Simulation summary

triclinic AlHSe (space group P-1, No. 2); r2SCAN+rVV10; magnetic moment 0.00 Bohr magnetons per atom
monoclinic Na3Fe(PO4)2 (space group C2/m, No. 12); r2SCAN; magnetic moment 0.00 Bohr magnetons per atom; vs experiment: Na3Fe(PO4)2 (C2/c): saturation moment per atom = 0.375 μB (powder, in a saturating field, 1.4 K, pulsed-field magnetisation to 50 T)
tetragonal La2ReO5 (space group I4/m, No. 87); r2SCAN; magnetic moment 0.00 Bohr magnetons per atom
monoclinic IrVO4 (space group P21, No. 4); r2SCAN+rVV10; magnetic moment 0.00 Bohr magnetons per atom
monoclinic Rb4Ra2SnAs4 (space group Cc, No. 9); r2SCANh; magnetic moment 0.00 Bohr magnetons per atom
NpIrPtGaSi (space group P4/nmm); r2SCAN; magnetic moment 0.00 Bohr magnetons per atom
rhombohedral HgNi3SbO8 (space group R-3m, No. 166); r2SCAN+U (remark: the magnetic order is undecided); magnetic moment 0.08 Bohr magnetons per atom
BiPS4 (space group P4/nbm); HSE06+D3; magnetic moment 0.00 Bohr magnetons per atom
monoclinic NiCoO(PO4) (space group C2/c, No. 15); r2SCAN; magnetic moment 0.00 Bohr magnetons per atom
orthorhombic BaLaO2Br (space group Cmmm, No. 65); r2SCAN+D3; magnetic moment 0.00 Bohr magnetons per atom
K4Te2(CO3) (space group Pmmn); r2SCAN; magnetic moment 0.00 Bohr magnetons per atom
monoclinic AcCuS2 (space group P21/c, No. 14); r2SCAN; magnetic moment 0.00 Bohr magnetons per atom